{"compound": "monoclinic Ba3SrAsSe2I", "space_group": "Pm", "method": "DFT-PBEsol", "V/N [Å³ per atom]": 36}
{"compound": "Ag3As", "space_group": "Pm-3m", "method": "DFT-PBEsol", "lowest zone-centre optic mode frequency (negative when imaginary) [cm⁻¹]": -68.60, "⟨ε∞⟩": 7.242, "mean long-wavelength refractive index": 2.691, "birefringence (ne − no)": 0.000}
{"compound": "tetragonal BeAg2PbTe4", "space_group": "I-42m", "method": "PET-OMAD-S (machine-learned potential)", "E_f [eV atom⁻¹]": -0.1}
{"compound": "rock-salt TiN", "system": "-2.4% equibiaxial strain in (111)", "method": "DFT-r2SCAN", "ab-plane ρ × λ [10⁻¹⁶ Ω m²]": 5.785, "product of resistivity and electron mean free path along the c direction [10⁻¹⁶ Ω m²]": 6.187, "strain energy per atom [meV/atom]": 21.03, "mean in-plane stress σ∥ (positive = tensile) [GPa]": -15.59}
{"compound": "orthorhombic Ba2Mg2Al5Ga", "space_group": "C222", "method": "DFT-r2SCAN", "E_f [eV atom⁻¹]": -0.3}
{"compound": "rhombohedral RbScTe2", "space_group": "R-3m", "system": "+1% uniaxial strain parallel to [1-100]", "method": "DFT-r2SCAN", "remark": "without LO-TO splitting", "highest-frequency Γ mode without LO–TO splitting [cm⁻¹]": 233}
{"compound": "tetragonal Sr2ZrTiN4", "space_group": "P4mm", "method": "DFT-r2SCAN", "E_f [eV atom⁻¹]": -1.6}
{"compound": "cubic MoNi2", "space_group": "Fd-3m", "method": "r2SCAN-L", "V/N [Å³ per atom]": 12}
{"compound": "cubic RhCu2", "space_group": "Fd-3m", "method": "DFT-PBEsol", "net magnetic moment μ [μB per atom]": 0.2}
{"compound": "trigonal La2O2Se", "space_group": "P-3m1", "method": "DFT-HSE06", "computed lowest direct bandgap [eV]": 3.645}
{"compound": "tetragonal Ba10CaLa", "space_group": "I4/mmm", "system": "+2% equibiaxial strain in (100)", "method": "DFT-HSE06", "computed band gap Eg [eV]": 0.0}
{"compound": "tetragonal NbTi5C3N3", "space_group": "P4mm", "method": "DFT-PBEsol", "lowest zone-centre optic mode frequency (negative when imaginary) [cm⁻¹]": 131.3, "300 K lattice-scattering resistivity in the basal plane [micro-ohm cm]": 20.25, "phonon contribution to the c-axis resistivity at 300 K [micro-ohm cm]": 23.59, "electron-phonon coupling constant λ": 0.610, "electronic mean free path at T = 300 K [nm]": 4.838}
{"compound": "orthorhombic CsKAuBi", "space_group": "Ama2", "method": "r2SCAN+D3(BJ)", "⟨ε∞⟩": 7.548, "mean long-wavelength refractive index": 2.747}
{"compound": "CsTlSe", "space_group": "P4/nmm", "method": "DFT-HSE06", "computed lowest direct bandgap [eV]": 1.594}
{"compound": "orthorhombic La2PdPtIn2Ga4", "space_group": "C222", "method": "MACE-MPA-0 (machine-learned potential)", "bulk elastic modulus [GPa]": 81}
{"compound": "Ca3WO6", "space_group": "P21/c", "system": "+1.5% shear strain between [100] and [010]", "method": "DFT-PBEsol", "remark": "without LO-TO splitting", "highest-frequency Γ mode without LO–TO splitting [cm⁻¹]": 799, "experimental value": "unstrained Ca3WO6 (P21/c): highest zone-centre phonon = 810 cm⁻¹ (polycrystal, Raman)"}
{"compound": "tetragonal Pb2CaAsBr2Cl", "space_group": "P4/mmm", "method": "DFT-HSE06", "bulk elastic modulus [GPa]": 36}
{"compound": "hexagonal TiVAlN", "space_group": "P-6m2", "method": "PET-MAD-S 1.6 (machine-learned potential)", "bulk elastic modulus [GPa]": 151}
{"compound": "cubic LiAlC", "space_group": "F-43m", "method": "DFT-PBEsol", "harmonic average of the effective mass of holes over crystal directions [m0]": 0.424, "Voigt–Reuss–Hill shear modulus [GPa]": 140.5, "VRH Young's modulus [GPa]": 312.3, "C11 [GPa]": 369.1, "C12 [GPa]": 16.44}
{"compound": "alpha-PbO2-type GeO2", "system": "+3.6% shear, axes [001] and [010]", "method": "DFT-PBEsol", "lowest zone-centre optic mode frequency (negative when imaginary) [cm⁻¹]": 180.1}
{"compound": "orthorhombic Pd2GeSb", "space_group": "Pmc21", "method": "vdW-DF-cx", "DOS within ~0.2 eV of EF [states/eV per atom]": 0.436}
{"compound": "monoclinic Y6C3Se2S", "space_group": "C2/m", "system": "+1% equibiaxial strain in (001)", "method": "DFT-PBEsol", "DOS within ~0.4 eV of EF [states/eV per atom]": 0.158, "strain energy per atom [meV/atom]": 2.625, "mean in-plane stress σ∥ (positive = tensile) [GPa]": 2.186}
{"compound": "β-Si3N4", "space_group": "P63/m", "system": "-1.5% uniaxial strain parallel to [11-20]", "method": "r2SCANh", "computed lowest direct bandgap [eV]": 5.962, "experimental value": "unstrained Si3N4 (Fd-3m): band gap = 5.05 eV"}
{"compound": "orthorhombic LaAgPdAu", "space_group": "Pmmm", "method": "DFT (LDA)", "V/N [Å³ per atom]": 20}